Computed values

Within r²SCAN, a (110)-oriented surface of Sr$_{4}$Mg$_{3}$Ag (space group P4/mmm, tetragonal) (d$_{slab}$ = 5.7 Å) is found to have a γ$_{surf}$ of 0.49 J/m².
Within HISS+SOC, Pt8Ag3PdGe4 (space group Cm) (remark: doubtful: it includes the strain energy of another functional's geometry) is found to have a ΔH$_{mix}$ relative to Pt$_{2}$PdGe (C2/m) and Pt$_{2}$AgGe (C2/m) of 1.966 meV per atom.
Within r²SCAN, substitutional Si on the C site (site 2 of 3) in ordered Hf$_{0.25}$Ti$_{0.75}$MoC$_{2}$ (space group P-1, triclinic) (site fraction 1/24) is found to have a lattice parameter a of 5.403 angstrom, a b-axis length of 5.419 angstrom, a lattice parameter c of 6.245 angstrom, an average bond length at the dopant site (6 nearest neighbors) of 2.424 angstrom and a relative change in volume per atom of 3.003 %.
ordered CaSi$_{0.5}$Ge$_{0.5}$O$_{3}$ (space group Fm-3m, cubic) was studied in r2SCAN+D3(BJ) (remark: doubtful: it includes the strain energy of another functional's geometry), where its E$_{f}$ equals -2.79 eV per atom.
The (101) surface of CsPbCl2Br (space group P4/mbm) (9.4 Å film) was studied in HSE06, where its theoretical band gap equals 4.02 eV. Experimentally, bulk CsPbCl2Br (alloy, Pnma) has a band gap of 2.88 eV.
Within r2SCAN+SOC, a (100)-oriented surface of NaBaAgSnSe$_{4}$ (space group I-4, tetragonal) (d$_{slab}$ = 3.7 Å) is found to have a γ$_{surf}$ of 0.29 J/m².
Within r²SCAN, substitutional Cd on the Mg site in CaMgAg$_{4}$ (space group F-43m, cubic) (site fraction 1/4) is found to have a density of states within about 0.4 eV of the Fermi energy of 0.449 states/eV per atom.
Within r²SCAN, a (001)-oriented surface of Hf$_{2}$TaGe$_{6}$ (space group C222, orthorhombic) (d$_{slab}$ = 6.9 Å) is found to have a γ$_{surf}$ of 1.69 J/m².
Within HSE06, a (001)-oriented surface of La$_{3}$Y$_{2}$Au$_{3}$ (space group Immm, orthorhombic) (d$_{slab}$ = 10.9 Å) (remark: doubtful: it includes the strain energy of another functional's geometry) is found to have a γ$_{surf}$ of 1.29 J/m².
Within r2SCAN+D3(BJ), Sc$_{6}$Ag$_{5}$Sn (space group Immm, orthorhombic) is found to have a density of states within about 0.4 eV of the Fermi energy of 0.843 states/eV per atom.
BaRuPF (space group P4/nmm, tetragonal) was studied in PET-MAD-S 1.6 (machine-learned potential), where its Hill-averaged shear modulus G$_{H}$ equals 42.25 GPa, its Young's modulus (Voigt–Reuss–Hill average) equals 106.1 GPa, its elastic constant C$_{11}$ equals 146.2 GPa, its elastic constant C$_{12}$ equals 48.28 GPa, its elastic constant C$_{13}$ equals 41.87 GPa and its elastic constant C$_{33}$ equals 103.8 GPa.
A neutral Zn monovacancy (site 1 of 5) in CdHgZn$_{5}$Te$_{7}$ (space group R3m, rhombohedral) (vs. pure elements, 42 atoms/cell) was studied in MACE-MPA-0 (machine-learned potential), where its formation energy equals 1.80 eV.
A (100)-oriented surface of Pd$_{3}$Ni$_{7}$ (space group C2/m, monoclinic) (d$_{slab}$ = 19.1 Å) was studied in HSE06, where its theoretical band gap equals 0.00 eV.
The (11-20) surface of Li4ZnN2 (space group R-3m) (9.0 Å film) was studied in HSE06, where its theoretical band gap equals 2.26 eV.
Within HSE06, Ti$_{4}$Si$_{2}$CdSb$_{5}$ (space group Amm2, orthorhombic) (middle dopant–dopant configuration) is found to have a density of states within about 0.4 eV of the Fermi energy of 0.421 states/eV per atom.
A neutral Si monovacancy (site 4 of 10) in ordered Ge$_{0.5}$Si$_{6.5}$C (space group Cm, monoclinic) (32-atom supercell) was studied in vdW-DF-C09 (remark: doubtful: a label or description may not fit the structure that was computed), where its density of states within about 0.4 eV of the Fermi energy equals 0.152 states/eV per atom.
Within HISS, Zr3TiPt4Pd8 (space group I4/mmm) is found to have an average volume per atom of 15.6 Å³ per atom.
Sc18Ni6PtAu11 (space group P31m) was studied in MS1, where its density of states within about 0.4 eV of the Fermi energy equals 0.645 states/eV per atom.
A neutral F vacancy (site 1 of 2) in NbS2F2 (space group P-1) (30-atom cell, from the pure elements) was studied in r2SCAN+D3(BJ), where its formation energy equals 5.08 eV.
Within MACE-MPA-0 (machine-learned potential), substitutional Sr on the La site in CaLa$_{2}$Cu$_{3}$ (space group P4/mmm, tetragonal) (site fraction 1/8) is found to have a ΔE$_{sub}$ of 0.37 eV.
Within PBEsol, a (001)-oriented surface of Au$_{2}$Ag$_{8}$In (space group C2/m, monoclinic) (d$_{slab}$ = 12.5 Å) is found to have a work function of 4.37 eV.
Be substituting for Si (site 1 of 5) in SiC (space group P3m1) (20% Be) was studied in HSE06, where its theoretical maximum gap around the Fermi energy equals 0.530 eV and its theoretical E$_{LUMO}$ − E$_{HOMO}$ equals 0.000 eV. When undoped SiC (4H, P63mc) is measured, the band gap is 3.26 eV (indirect).
The (110) surface of CsSnS3 (space group P-1) (7.2 Å film) was studied in HSE06, where its IP equals 5.68 eV.
Within evGW0@r2SCAN, InAlGa3Sb5 (space group Cm) is found to have a strong optical absorption onset E$_{onset}$ at 10 μm⁻¹ of 2.124 eV, a R(589 nm) of 39.31 %, a n(589 nm) of 4.314, a n(193 nm) of 1.003 and a 193 nm extinction coefficient of 2.606.